Calculated properties

* Ba2H3Br (P-3m1): HSE06 volume 22 Å³/atom; vs experimental value: volume 21.56 Å³/atom (diffraction)
* In7NP6 (R3m): r²SCAN volume 24 Å³/atom
* Au1 Na1 O4 Sr2 (No. 123): MS-PBEl volume 15 Å³/atom
* Mo2 Pt1 Se6 (No. 12): r²SCAN+rVV10 volume 22 Å³/atom
* Mn1 Pd2 Pt1 (No. 123): r²SCAN volume 15 Å³/atom
* Au6 La1 Si2 (No. 123): r²SCAN volume 19 Å³/atom
* Hg1 S7 Se1 Zn7 (No. 156): PBEsol volume 20 Å³/atom
* Cl2 F3 I1 Si1 (No. 64): HSE06+D3(BJ) volume 23 Å³/atom
* Mn2P (I4/mcm): r²SCAN volume 11 Å³/atom; vs experimental value: Mn2P (P-62m): volume 12.26 Å³/atom (diffraction)
* Hf3 S8 Zr1 (No. 12): rev-vdW-DF2 volume 23 Å³/atom
* dimorphite (tetraarsenic trisulfide), under 0.5 GPa pressure: HSE06+D3 volume 27 Å³/atom; vs experimental value: As4S3 (Pnma) at ambient pressure: volume 26.28 Å³/atom (diffraction)
* neptunium monoselenide (No. 225): HSE06 volume 25 Å³/atom
* sulfur (No. 15), under 8 GPa pressure: HSE06+D3 volume 19 Å³/atom; vs experimental value: S (Fddd) at ambient pressure: volume 25.32 Å³/atom (diffraction)
* S1 Se3 Sn5 Te1 (No. 160), under 1 GPa pressure: r²SCAN (remark: doubtful: the cell's symmetry or starting geometry may have kept it from a lower structure) volume 27 Å³/atom
* Nb4InGaC2 (P-6m2): LDA volume 15 Å³/atom
* C4O2Se4 (P21/c), at 6 GPa: BEEF-vdW volume 16 Å³/atom